K2AgVSe4 (Fddd): theory against experiment

Volume. Experiment gives 28.67 Å³/atom (diffraction). Calculations give 27.43 Å³/atom with PET-OMat-S+D3(BJ) (machine-learned potential), 29.13 Å³/atom with AM05, 30.21 Å³/atom with PET-OMat-S (machine-learned potential), 30.5 Å³/atom with SevenNet-0 (machine-learned potential), 30.2 Å³/atom with PBE, 28 Å³/atom with r2SCAN+rVV10, 29.14 Å³/atom with r²SCAN and 27.66 Å³/atom with PBEsol.